With DFT (r2SCAN), we obtain for ThCo2As2 [P4/nmm] an average volume per atom of 16.2 A^3/atom.

Calculations on δ-WN [P-6m2] with DFT (r2SCAN) yield an average volume per atom of 10.2 A^3/atom. As measured, WN (P-6m2) has a volume of 10.23 Å³/atom (diffraction).

Calculations on Ni8GeSi7 [P-1] with DFT (r2SCAN) yield an average volume per atom of 12.1 A^3/atom.

With DFT (r2SCAN), we obtain for yttrium titanium tin oxide (Y2TiSnO7) [Imma, no. 74] an average volume per atom of 12.2 A^3/atom.

Calculations on Li2CuSn [F-43m] with DFT (r2SCAN) yield an average volume per atom of 15.3 A^3/atom. In experiments on it, the volume is 15.49 Å³/atom (diffraction).

Calculations on Nb2LaRb2O7Cl [P4/mmm, no. 123] with DFT (r2SCAN) yield an average volume per atom of 17.5 A^3/atom. Measurements on it find a volume of 17.33 Å³/atom (diffraction).

With DFT (r2SCAN), we obtain for Pd2Si [P-62m] an average volume per atom of 14.1 A^3/atom. Experiment gives it a volume of 13.94 Å³/atom (diffraction).

Calculations on yttrium gallium germanide (Y2GaGe6) [C2/m, no. 12] (spin-restricted) with DFT (r2SCAN) yield an average volume per atom of 20.4 A^3/atom.

With DFT (r2SCAN), we obtain for Zr4BN3 [Pm-3m, no. 221] an average volume per atom of 12.6 A^3/atom.

Calculations on the Zr-Au-Ga compound ZrAuGa [P-6m2, no. 187] with DFT (r2SCAN) yield an average volume per atom of 18.5 A^3/atom.

With r2SCAN+rVV10, we obtain for BaSi2-type BaGe2 an average volume per atom of 29.9 A^3/atom. Measurements on BaGe2 (I41/amd) find a volume of 27.93 Å³/atom (diffraction).

Calculations on scandium oxide (Sc5O2) [C2/m, no. 12] with DFT (PBEsol) yield an average volume per atom of 16.5 A^3/atom.

Calculations on yttrium gallium nitride (Y4GaN3) [P6_3/mmc, no. 194] with DFT (r2SCAN) yield an average volume per atom of 17.2 A^3/atom.

Calculations on double perovskite WCa3O6 with DFT (r2SCAN) yield an average volume per atom of 12.8 A^3/atom. In the lab, it shows a volume of 12.91 Å³/atom (diffraction).

With DFT (r2SCAN), we obtain for yttrium gallium oxide (Y4Ga2O) [I4/mmm, no. 139] an average volume per atom of 23.1 A^3/atom.

Calculations on terbium aluminum germanide (TbAl2Ge2) [P-3m1, no. 164] with DFT (r2SCAN) yield an average volume per atom of 20.7 A^3/atom. In experiments on TbAl2Ge2 (P-3m1), the volume is 20.72 Å³/atom (diffraction).